DFT results

r2SCAN0 predicts that monoclinic YNdCa2Li2F12 (C2) has a V/N of 13 A^3/atom.

r²SCAN gives trigonal HfLa2O4 (P3m1) a V/N of 17 A^3/atom.

r2SCAN+rVV10 gives monoclinic Sn2SiO6 (P21) a V/N of 12 A^3/atom.

r2SCAN+U gives trigonal manganous ferrite (P3m1) a V/N of 12 A^3/atom. When MnFe2O4 (Fd-3m) is measured, the volume is 10.96 Å³/atom (diffraction).

r²SCAN gives orthorhombic Mn7C (Cmcm) a V/N of 13 A^3/atom.

r²SCAN predicts that hexagonal Pb3RuLa3Ca2 (P63/mcm) has a V/N of 31 A^3/atom.

r²SCAN gives triclinic ScGeNbO6 (P-1) a V/N of 11 A^3/atom.

r2SCAN+U gives CaFe8In4V2O24 (C2/m) a V/N of 12 A^3/atom.

r2SCAN+U predicts that cubic CrNa3F4 (Pm-3m) has a V/N of 13 A^3/atom.

r2SCAN+U predicts that tetragonal Mo2CsBr6Cl (I41/amd) has a V/N of 31 A^3/atom.

r2SCAN+rVV10 gives trigonal CoBTe3 (P-3) a V/N of 22 A^3/atom.

r2SCAN+U predicts that orthorhombic ZrPd2CoO6 (Imma) has a V/N of 11 A^3/atom.

PBEsol gives FeCoAl2 (P4/mmm) a V/N of 11 A^3/atom.

r²SCAN gives tetragonal Zn2Co (I4/mmm) a V/N of 15 A^3/atom.

r2SCAN+U predicts that Li2CuFeO4 (P2/c) has a V/N of 9 A^3/atom.

r2SCAN+U predicts that monoclinic NiGdO2 (C2/m) has a V/N of 16 A^3/atom.

r2SCAN+rVV10 gives monoclinic SnAlInO5 (P2/m) a V/N of 12 A^3/atom.

r2SCAN+rVV10 predicts that monoclinic BeHgCu2O5 (P2) has a V/N of 10 A^3/atom.

r2SCAN+rVV10 gives tetragonal SnMg4O5 (P4mm) a V/N of 11 A^3/atom.

r2SCAN+rVV10 gives orthorhombic Sn3Co3As4 (Pbca) a V/N of 18 A^3/atom.

r²SCAN gives tetragonal NiMn2MgAs2 (P-4m2) a V/N of 17 A^3/atom.

r²SCAN predicts that alpha-Sn2Co3 has a V/N of 15 A^3/atom.

r²SCAN gives GaAlBN3 (P1) a V/N of 10 A^3/atom.

r²SCAN predicts that hexagonal SnCoHf (P-62m) has a V/N of 17 A^3/atom.

r²SCAN predicts that tetragonal InCr2Ti (P4mm) has a V/N of 16 A^3/atom.

r²SCAN predicts that Hf4TiC5 (I4/m) has a V/N of 12 A^3/atom.

r²SCAN predicts that cubic lead dichloride (Fm-3m) has a V/N of 29 A^3/atom. In experiments on PbCl2 (Pnma), the volume is 25.91 Å³/atom (diffraction).

r2SCAN+rVV10 predicts that N2S3Cl2 (P21) has a V/N of 21 A^3/atom.

r2SCAN+rVV10 predicts that triclinic AgInO5As (P-1) has a V/N of 13 A^3/atom.

r²SCAN gives Ba3SrCu2Se4 (P21/m) a V/N of 31 A^3/atom.

r²SCAN gives orthorhombic Ga2InHf (Pmm2) (no spin) a V/N of 20 A^3/atom.

r²SCAN gives monoclinic MoRuScO6 (Pc) a V/N of 11 A^3/atom.